Simulation summary

## Rb$_{2}$CsF$_{6}$ (Immm)
PBE0 results
theoretical bandgap: 5.31 eV

## α-cristobalite GeO$_{2}$ (P4$_{1}$2$_{1}$2)
DFT-HSE06 results
theoretical bandgap: 5.50 eV
experiment: GeO2 (rutile, P42/mnm): band gap = 4.6 eV (single crystal, spectroscopic ellipsometry)